{"formula": "Li8TiO6", "sg": "#148", "xc": "DFT (r2SCAN)", "remark": "doubtful: it includes the strain energy of another functional's geometry", "enthalpy of formation [eV atom⁻¹]": -2.39}
{"formula": "CsMgCl3", "sg": "#166", "xc": "PW91", "remark": "doubtful: it includes the strain energy of another functional's geometry", "enthalpy of formation [eV atom⁻¹]": -2.03}
{"formula": "SnWO5", "sg": "I4mm", "xc": "DFT-PBE", "remark": "doubtful: it includes the strain energy of another functional's geometry", "enthalpy of formation [eV atom⁻¹]": -1.72}
{"formula": "Lu4Sb2O", "sg": "#139", "xc": "DFT-PBE", "enthalpy of formation [eV atom⁻¹]": -1.33}
{"formula": "CsLi2CuO2", "sg": "I4/mmm", "xc": "MACE-MPA-0 (machine-learned potential)", "enthalpy of formation [eV atom⁻¹]": -1.30}
{"formula": "BiAlO3", "sg": "#140", "xc": "DFT (r2SCAN)", "remark": "doubtful: it includes the strain energy of another functional's geometry", "enthalpy of formation [eV atom⁻¹]": -2.28}
{"formula": "PtNiGeSi", "sg": "#6", "xc": "DFT-PBE", "enthalpy of formation [eV atom⁻¹]": -0.45}
{"formula": "TaW3O8", "sg": "#47", "xc": "TPSS", "remark": "doubtful: it includes the strain energy of another functional's geometry", "enthalpy of formation [eV atom⁻¹]": -1.98}
{"formula": "Cu2InAlO4", "sg": "P-3m1", "xc": "DFT-PBE", "enthalpy of formation [eV atom⁻¹]": -1.51}
{"formula": "HgSnSb2Te5", "sg": "#156", "xc": "PW91", "remark": "doubtful: it includes the strain energy of another functional's geometry", "enthalpy of formation [eV atom⁻¹]": -0.14}
{"formula": "CaZn2O3", "sg": "P3m1", "xc": "SevenNet-0 (machine-learned potential)", "enthalpy of formation [eV atom⁻¹]": -1.87}
{"formula": "BaSrHf2O6", "sg": "#123", "xc": "DFT-PBE", "enthalpy of formation [eV atom⁻¹]": -3.38}
{"formula": "CuAg2TeS3I", "sg": "#8", "xc": "DFT-PBE", "enthalpy of formation [eV atom⁻¹]": -0.10}
{"formula": "AuIn4", "sg": "#12", "xc": "DFT-PBEsol", "enthalpy of formation [eV atom⁻¹]": -0.06}
{"formula": "M'-YTaO4", "sg": "P2/c", "xc": "RPBE", "remark": "doubtful: it includes the strain energy of another functional's geometry", "enthalpy of formation [eV atom⁻¹]": -3.07, "experimental value": "formation enthalpy -2067 kJ/mol (M' monoclinic, powder, 298 K, oxide melt solution calorimetry with literature oxide enthalpies)"}
{"formula": "AgCuIn2S4", "sg": "#82", "xc": "DFT (LDA)", "remark": "doubtful: it includes the strain energy of another functional's geometry", "enthalpy of formation [eV atom⁻¹]": -0.54}